intermetallic Fe$_{6}$PtNi (P4/mmm) (-2% biaxial strain in the (001) plane) was studied in EAM (force field) (remark: doubtful: it relaxed to a cell whose proportions differ from the given one's by over 8%), where its energy relative to the unstrained structure equals 5.445 meV per atom and its average in-plane stress (tensile positive) equals -3.657 GPa. Within PET-OMat-S (machine-learned potential), Co2PtNi2 (R-3m) (+0.8% biaxial strain in the (0001) plane) is found to have an energy relative to the unstrained structure of 2.094 meV per atom and an average in-plane stress (tensile positive) of 3.409 GPa. the nickel copper nitride Ni$_{2}$Cu$_{2}$N (P4/mmm) (+1.6% uniaxial strain along [110], other dimensions held) was studied in r2SCAN+rVV10 (remark: doubtful), where its DOS within ~0.2 eV of E$_{F}$ equals 0.425 states/eV per atom and its spin polarisation of the electronic states near the Fermi level equals -42.85 %. intermetallic WCo$_{3}$ (Pm-3m) was studied in EAM (force field), where its average volume per atom equals 12.3 Å³/atom. In the lab, WCo3 (P63/mmc) shows a volume of 11.69 Å³/atom (diffraction).